Simulation summary

r2SCAN predicts that a sheet of BP has a theoretical largest E_g near the Fermi energy of 1.103 eV and a theoretical gap between the highest occupied and lowest unoccupied levels of 1.103 eV. PBEsol gives SiGe7 in P-43m an atomic volume of 22.4 Å³/atom. HSE06@PBE gives the (001) rock-salt lead sulphide surface (film 8.8 angstroms in thickness) a theoretical bandgap of 1.37 eV. When bulk PbS (Fm-3m) is measured, the band gap is 0.41 eV (direct). PET-OMat-S (machine-learned potential) predicts that K4CdP2 in R-3m has a formation energy of -0.37 eV atom⁻¹. PET-OMat-S (machine-learned potential) gives β-mercuric sulfide a formation energy of -0.12 eV atom⁻¹. Experimentally, it has a formation enthalpy of -53.6 kJ/mol (black, cubic). r2SCAN predicts that YSc7In4N12 in I4mm (remark: doubtful) has a harmonic average of the effective mass of holes over crystal directions of 0.409 mₑ. LDA gives the (11-20) RuIrCo surface in P3m1 (film 5.3 angstroms in thickness) a surface energy γ of 3.33 J/m2. PET-OMat-S (machine-learned potential) gives neutral interstitial hydrogen in α-titanium(III) chloride (titanium-rich, 32 atoms/cell) (remark: doubtful: it includes the strain energy of another functional's geometry) an E_form of 0.83 eV. WC predicts that the (110) silicon(IV) selenide surface in I-42d (film 6.3 angstroms in thickness) has an E_vac − E_CBM of 4.23 eV. PET-OMAD-S+D3(BJ) (machine-learned potential) predicts that monoclinic GaTe in C2/m has an atomic volume of 27.5 Å³/atom. In the lab, it shows a volume of 29.94 Å³/atom (diffraction). PBEsol predicts that a chlorine substitutional on sulfur (site 4 of 4) in HfTiS4 in Pc (site fraction 1/16) (remark: doubtful: the moment doesn't fit the electron count, so bands are partly filled on this k-mesh) has a net spin magnetisation per cell of 0.854 μB and a highest spin magnetic moment among all atomic sites of 0.467 μB. revPBE predicts that the (11-20) surface of Hg2SeTe in P3m1 (9.1 Å film) (remark: doubtful: it includes the strain energy of another functional's geometry) has a surface energy γ of 0.00 J/m2. PET-OMat-S (machine-learned potential) gives neutral interstitial hydrogen in rock-salt barium monoselenide (selenium-rich, 32 atoms/cell) an E_form of 1.16 eV. PET-OMat-S (machine-learned potential) predicts that NiCu4 in C2/m has a VRH shear modulus G of 58.95 GPa, a polycrystalline Young's modulus (Hill) of 157.1 GPa, a Poisson's ratio (Voigt–Reuss–Hill average) of 0.332, a polycrystalline longitudinal elastic wave velocity v_l of 5.104 km s⁻¹, a shear sound speed (polycrystalline) of 2.558 km s⁻¹ and an elastic-constant Debye temperature T_D of 378.1 K. vdW-DF-C09 predicts that the (11-20) Ga2NP surface in P3m1 (film 7.0 angstroms in thickness) has a theoretical min. direct gap of 1.136 eV. r2SCAN predicts that Ta2CS in R-3m has a N(E) within ~0.2 eV of E_F of 0.359 states/eV per atom and a ⟨v_F⟩ of 5.551 10⁵ m/s.